DFT results

Task: estimate the PET-MAD-S 1.6+D3(BJ) (machine-learned potential) result for BiSbSeTe2 (R3m).
Answer: atomic volume 32 Å³/atom

Task: estimate the DFT (r2SCAN) result for Pb4Te3S (Pm-3m).
Answer: atomic volume 33 Å³/atom

When PtSn4 (Ccce) is measured, the volume is 23.39 Å³/atom (diffraction).
Q: What does PET-OMAD-S (machine-learned potential) give for PtSn4 (Ccce)?
A: The atomic volume is 23 Å³/atom.

Q: What does MACE-MPA-0 (machine-learned potential) give for manganese gallium nitride (Pm-3m)?
A: The atomic volume is 11 Å³/atom.

Experiment gives CsBiF6 (R-3) a volume of 18.78 Å³/atom (diffraction).
Q: What does DFT-PBEsol give for caesium hexafluorobismuthate (R-3)?
A: The atomic volume is 19 Å³/atom.

Task: estimate the SevenNet-0+D3(BJ) (machine-learned potential) result for CuTeBr (Fddd).
Answer: atomic volume 25 Å³/atom

Q: What does MACE-MPA-0 (machine-learned potential) give for BaAlGe (P-6m2)?
A: The atomic volume is 28 Å³/atom.

Experimentally, SnCN2H5I3 (Amm2) has a volume of 21.13 Å³/atom (340 K, diffraction).
Task: estimate the PET-MAD-S 1.6 (machine-learned potential) result for SnCN2H5I3 (Amm2).
Answer: atomic volume 21 Å³/atom

Measurements on BaNiS2 (P4/nmm) find a volume of 21.82 Å³/atom (diffraction).
Q: What does DFT-PBEsol give for BaNiS2 (P4/nmm)?
A: The atomic volume is 21 Å³/atom.

Q: What does PBE+D3(BJ) give for ZrPbPBr (Pmn21)?
A: The atomic volume is 25 Å³/atom.

Task: estimate the PET-MAD-S 1.6 (machine-learned potential) result for In2Ga3As5 (C2).
Answer: atomic volume 25 Å³/atom

Q: What does SevenNet-0 (machine-learned potential) give for Sr2HfTiO6 (Fm-3m)?
A: The atomic volume is 13 Å³/atom.

Task: estimate the PET-MAD-S 1.6 (machine-learned potential) result for Cd6Hg2SeSTe6 (R3m).
Answer: atomic volume 33 Å³/atom

Q: What does Stillinger-Weber (force field) give for Zn5S2Se2Te (R3m)?
A: The atomic volume is 23 Å³/atom.

Task: estimate the DFT-PBEsol result for Cd4Hg4Te3SSe4 (R3m).
Answer: atomic volume 30 Å³/atom

Q: What does GFN1-xTB (tight binding) give for In3AlN4 (Pm)?
A: The atomic volume is 16 Å³/atom.